First-principles data

## orthorhombic TaW₃Si₃Ge (space group Pmm2)
LAK results
remark: doubtful: it includes the strain energy of another functional's geometry
heat of formation: 0.25 eV/atom

## trigonal WMoN₂ (space group P3̄m1), (0001) biaxial strain, ε = -0.5%
PBEsol results
mean density of states in a window of roughly ±0.2 eV centred on EF: 0.434 states/eV per atom
Fermi-surface average of vF: 7.468 10⁵ m/s
energy difference ΔE with respect to the unstrained lattice: 0.999 meV atom⁻¹
mean in-plane normal stress in the tension-positive convention: -3.639 GPa

## In3Al2AsSb4 (space group R3m)
PBEsol results
atomic volume: 31.1 Å³ per atom

## rhombohedral NbWS₄ (space group R3m), at 1.5 GPa
LDA results
mean density of states in a window of roughly ±0.2 eV centred on EF: 0.405 states/eV per atom

## orthorhombic SnSrTi₂O₆ (space group Amm2)
MACE-MPA-0 (machine-learned potential) results
remark: without LO-TO splitting
ω_max(Γ): 788 cm-1

## hexagonal ScNbSe₂Te₂ (space group P6̄m2)
rev-vdW-DF2 results
atomic volume: 25.7 Å³ per atom

## rhombohedral InAlO₃ (space group R32)
HSE06 results
computed band gap: 4.21 eV

## rocksalt LaTe
CHGNet 0.3.0 (machine-learned potential) results
VRH shear modulus G: 9.02 GPa
isotropic Young's modulus in the Voigt–Reuss–Hill (VRH) scheme: 25.62 GPa
C11: 97.56 GPa
C12: 30.94 GPa
C44: 2.15 GPa
Voigt-Reuss-Hill Poisson ratio ν_VRH: 0.420

## tetragonal La₂NiSiO₆ (space group P4/mmm)
PET-OMat-S (machine-learned potential) results
remark: without LO-TO splitting
ω_max(Γ): 856 cm-1

## hexagonal PrRu₃B₂ (space group P6/mmm), (0001) biaxial strain, ε = -2%
PBEsol results
cell parameter a: 5.367 Å
c: 3.000 Å
volumetric mass density: 10.33 g/cm^3
avg. NN distance rNN: 2.297 Å
d_min(Ru–first shell): 2.157 Å
distance from ruthenium to the furthest atom in its first coordination sphere: 2.157 Å
measured: unstrained PrRu3B2 (hexagonal CeCo3B2 type, P6/mmm): a = 5.554 Å

## Ga2AlPAs2 (space group Pm)
PBE results
longitudinal acoustic velocity (polycrystalline average): 5.449 km s⁻¹
isotropic aggregate VS: 3.199 km s⁻¹
Debye characteristic temperature from elastic data: 373.1 K

## trigonal LaLuAl₂O₆ (space group P3̄m1)
HSE06@PBE results
computed minimum direct energy gap: 5.395 eV

## orthorhombic Zr₃Ge₃N₈ (space group Imm2)
PBE results
cell parameter a: 6.011 Å
b-axis length: 6.317 Å
c: 9.223 Å
volumetric mass density: 5.724 g/cm^3
avg. NN distance rNN: 1.983 Å
d_min(Zr–first shell): 2.049 Å

## tetragonal BaTiO₃ (space group P4mm), -3% axial strain in the [001] direction
PBEsol results
computed band gap: 1.78 eV
measured: BaTiO3 (P4mm): band gap 3.3 eV (n-type)

## InGaZnO4 (space group R3m), -1.2% biaxial strain in the (0001) plane
PBEsol results
remark: without LO-TO splitting
ω_max(Γ): 626 cm-1

## rhombohedral Bi₂FeAlO₆ (space group R3)
HSE06 results
remark: not the ground state
computed band gap: 3.17 eV

## orthorhombic Ga₃PAsSb (space group Imm2)
PBE results
volumetric mass density: 4.899 g/cm^3
avg. NN distance rNN: 2.493 Å
cell parameter a: 4.120 Å
b-axis length: 4.121 Å
c: 17.44 Å
Ga-site bond length averaged over the 4 nearest neighbours: 2.523 Å

## orthorhombic Sr₂Bi₂O₄BrCl (space group Amm2), (001) biaxial strain, ε = -1.5%
PBE results
cell parameter a: 5.620 Å
b-axis length: 5.741 Å
c: 13.13 Å
volumetric mass density: 6.055 g/cm^3
avg. NN distance rNN: 2.496 Å
d_min(Sr–first shell): 2.485 Å

## monoclinic Al₄PAs₃ (space group Pc)
GFN1-xTB (tight binding) results
lowest Γ-point phonon frequency excluding acoustic modes (imaginary reported as negative): 49.03 cm-1

## rhombohedral AuGaOTe (space group R3m), at 2 GPa
LDA results
cell parameter a: 3.040 Å
c: 25.80 Å
volumetric mass density: 9.899 g/cm^3
avg. NN distance rNN: 2.457 Å
Au-site bond length averaged over the 12 nearest neighbours: 3.142 Å

## cubic SrTiO₃ (space group Pm3̄m), at 12 GPa
PBEsol results
atomic volume: 11.1 Å³ per atom
measured: SrTiO3 (Pm-3m) at ambient pressure: volume 11.85 Å³/atom (diffraction)

## orthorhombic Te₂MoO₉ (space group Cmmm)
PBE results
atomic volume: 15.0 Å³ per atom

## orthorhombic Zn₇S₆Se (space group Imm2)
LDA results
remark: without LO-TO splitting
ω_max(Γ): 371 cm-1

## La2TiO5 (space group Pnma)
PBE results
distance from lanthanum to the furthest atom in its first coordination sphere: 2.579 Å

## w-BN (space group P63mc)
PBEsol results
cell parameter a: 2.542 Å
c: 4.205 Å
volumetric mass density: 3.501 g/cm^3
avg. NN distance rNN: 1.560 Å
d_min(B–first shell): 1.560 Å
distance from boron to the furthest atom in its first coordination sphere: 1.575 Å
measured: a = 2.56, c = 4.23 Å (wurtzite), density 3.48 g/cm³ (wurtzite, 300 K)

## hexagonal Ge₃Sn (space group P6̄m2)
LDA results
heat of formation: 0.28 eV/atom

## Ru6Ir (space group P-3m1)
SevenNet-l3i5 (machine-learned potential) results
atomic volume: 14.0 Å³ per atom

## pyrochlore Lu2Zr2O7 (space group Fd-3m)
PBEsol results
VRH shear modulus G: 95.40 GPa
isotropic Young's modulus in the Voigt–Reuss–Hill (VRH) scheme: 243.6 GPa
C11: 331.8 GPa
C12: 107.1 GPa
C44: 85.52 GPa

## HfZrI4Cl4 (space group P2)
PBE+D3(BJ) results
volumetric mass density: 4.450 g/cm^3
avg. NN distance rNN: 2.561 Å
cell parameter a: 6.534 Å
b-axis length: 8.074 Å
c: 6.613 Å
angle between the a and c axes of the conventional cell: 100.6 deg

## cubic HfCd₂ (space group Fd3̄m), fixed HfZn₂ cell
LDA results
computed band gap: 0.00 eV

## cubic PbHfO3 (space group Pm-3m), at 6 GPa
CHGNet 0.3.0 (machine-learned potential) results
atomic volume: 14.0 Å³ per atom
measured: PbHfO3 (Pbam) at ambient pressure: volume 14.10 Å³/atom (100 K, diffraction)

## TaFe2 (space group Fd-3m)
PBEsol results
remark: doubtful
spin polarization near EF: -13.99 %